DFT results

Q: What does r2SCAN give for hexagonal close-packed metallic rhodium (uniaxial [0001] strain of +1%) (remark: doubtful)?
A: The average electron speed at the Fermi level is 3.954 10⁵ m/s.

Q: What does PBE0@PBE give for a sheet of gold aluminum selenide AuAlSe2?
A: The computed minimum direct band gap is 2.117 eV.

Q: What does MACE-MPA-0 (machine-learned potential) give for anti-Ruddlesden-Popper Sr4Sb2O (I4/mmm, #139)?
A: The Hill-averaged shear modulus G_H is 26.60 GPa, the VRH-averaged elastic modulus E is 65.66 GPa, the C11 is 81.15 GPa, the C12 is 19.93 GPa, the C13 is 22.47 GPa and the C33 is 78.48 GPa.

Q: What does PBEsol give for BiNb2Ge2Sb (P4mm, #99) (biaxial ε_∥ = +1.6%, (100) plane)?
A: The c-axis lattice parameter is 8.415 Å, the calculated density is 9.314 g/cm^3, the average nearest-neighbor distance is 2.764 Å, the minimum distance from Ge to its nearest neighbors is 2.648 Å, the largest Ge–ligand distance in the first coordination shell is 2.770 Å and the lattice strain Δd/d_0 of the (100) planes is -1.179 %.

Task: estimate the PBE result for double perovskite Ba2LaIrO6 (R-3, #148) (biaxial ε_∥ = +2.4%, (0001) plane).
Answer: lattice strain Δd/d_0 of the (0001) planes -2.512 %

Q: What does PET-OMAD-S (machine-learned potential) give for cadmium selenite (Pnma, #62) (biaxial ε_∥ = +0.8%, (010) plane)?
A: The volume per atom is 14 Å³/atom.
In the lab, unstrained CdSeO3 (Pnma) shows a volume of 13.43 Å³/atom (298 K, diffraction).

Q: What does r2SCAN+D3(BJ) give for arsenic sulfoiodide (Pnma, #62) (biaxial ε_∥ = +1%, (001) plane)?
A: The strain energy is 0.776 meV/atom and the half-trace of the in-plane stress tensor (compression negative) is 0.490 GPa.

Q: What does SevenNet-l3i5 (machine-learned potential) give for the titanium niobium carbide TiNbC2 (R-3m, #166) (remark: without LO-TO splitting)?
A: The maximum zone-center phonon frequency (no LO-TO splitting) is 683 cm^-1.

Q: What does PW91 give for GaAlN2 (P3m1)?
A: The computed energy gap is 2.8 eV.

Q: What does PBE give for the indium scandium aluminum nitride InScAl2N4 (P3m1, #156) (under 3 GPa pressure) (remark: without LO-TO splitting)?
A: The maximum zone-center phonon frequency (no LO-TO splitting) is 752 cm^-1.

Task: estimate the LAK result for the hafnium zirconium niobium nitride HfZr2Nb2N5 (R3m, #160) (remark: doubtful: it includes the strain energy of another functional's geometry).
Answer: ΔH_f -1.5 eV atom⁻¹

Q: What does RPBE give for K2BrI (P4/mmm)?
A: The CBM effective mass is 0.36 m_0.

Task: estimate the PBEsol result for GaSbP6 (R3m, #160) (biaxial ε_∥ = -1%, (0001) plane).
Answer: near-Fermi-level density of states (DOS, window half-width ≈ 0.2 eV) 0.210 states/eV per atom, strain energy 1.719 meV/atom and half-trace of the in-plane stress tensor (compression negative) -1.401 GPa

Task: estimate the PBE result for a sheet of tin(IV) sulfide.
Answer: valence band maximum below the vacuum level 7.1 eV

Task: estimate the LDA result for TlAlSe2 (I4/mcm).
Answer: Hill-averaged shear modulus G_H 19.40 GPa, VRH-averaged elastic modulus E 49.96 GPa, C11 58.65 GPa, C12 23.95 GPa and C13 23.16 GPa

Q: What does PBE+D3 give for 21R-carborundum (biaxial ε_∥ = +1.5%, (11-20) plane)?
A: The CBM effective mass is 0.52 m_0.
Measurements on unstrained SiC (α, wurtzite, P63mc) find an electron mass of 0.6 m_e.

Task: estimate the PBE result for the calcium vanadium sulfide CaVS3 (P4mm, #99) (in the ferromagnetic phase).
Answer: volume per atom 23 Å³/atom

Task: estimate the PBEsol result for the cerium iron cobalt germanide CeFeCoGe2 (I-4m2, #119).
Answer: volume per atom 16 Å³/atom

Q: What does PBEsol give for Cr3TaCN3 (P3m1, #156) (uniaxial [0001] strain of +1.6%)?
A: The near-Fermi-level density of states (DOS, window half-width ≈ 0.2 eV) is 0.416 states/eV per atom, the strain energy is 4.923 meV/atom and the uniaxial stress (tension positive) is 11.23 GPa.

Q: What does PET-OMat-S (machine-learned potential) give for FeGeSi (Cmmm, #65)?
A: The softest optical mode frequency at q = 0 (negative if unstable) is 99.80 cm^-1.

Q: What does PBEsol give for the chromium niobium nitride CrNbN2 (R-3m, #166) (under 10 GPa pressure)?
A: The volume per atom is 9 Å³/atom.

Q: What does r2SCAN give for FeCo2Ni intermetallic (P3m1, #156)?
A: The magnetic moment is 1.8 Bohr magnetons per atom.

Q: What does PBE give for In5P4As (I-4, #82) (under 6 GPa pressure)?
A: The computed energy gap is 0.7 eV.

Task: estimate the PBEsol result for Cu2FeSnS4 (Fmm2) (+1.5% uniaxial strain along [100]).
Answer: volume per atom 19 Å³/atom
In the lab, unstrained Cu2FeSnS4 (P-42m) shows a volume of 19.84 Å³/atom (diffraction).

Task: estimate the PET-OMat-S (machine-learned potential) result for the tantalum niobium nitride TaNbN2 (Pmm2, #25).
Answer: ΔH_f -1.2 eV atom⁻¹

Q: What does HSE03 give for GaScN2 (P4/mmm)?
A: The computed minimum direct band gap is 1.312 eV.

Task: estimate the PBEsol result for CuCd4P3 (P-6m2) (at 1 GPa).
Answer: near-Fermi-level density of states (DOS, window half-width ≈ 0.2 eV) 0.298 states/eV per atom

Q: What does r2SCAN+rVV10 give for 1T-hafnium disulphide (remark: without LO-TO splitting)?
A: The maximum zone-center phonon frequency (no LO-TO splitting) is 337 cm^-1.
Experimentally, it has a highest zone-centre phonon of 340.2 cm⁻¹ (1T, 300 K, Raman scattering).

Q: What does PBEsol give for the ruthenium cobalt silicide RuCo2Si6 (P-3m1, #164) (biaxial ε_∥ = +2%, (11-20) plane)?
A: The cell length a is 3.811 Å, the c-axis lattice parameter is 9.839 Å, the calculated density is 5.313 g/cm^3, the average nearest-neighbor distance is 2.302 Å, the minimum distance from Ru to its nearest neighbors is 2.438 Å and the largest Ru–ligand distance in the first coordination shell is 2.553 Å.

Q: What does PBE give for InGaAsSb (Pmm2, #25) (cell parameters taken from InGaPSb)?
A: The softest optical mode frequency at q = 0 (negative if unstable) is 41.12 cm^-1.

Q: What does r2SCAN give for PtCu2Al3 intermetallic (Fmm2, #42)?
A: The largest Al–ligand distance in the first coordination shell is 3.271 Å.

Q: What does PBE give for Ni7Pd intermetallic (Fm-3m, #225)?
A: The calculated density is 9.316 g/cm^3, the average nearest-neighbor distance is 2.535 Å, the cell length a is 7.171 Å and the mean distance between the palladium site and the 12 closest atoms is 2.535 Å.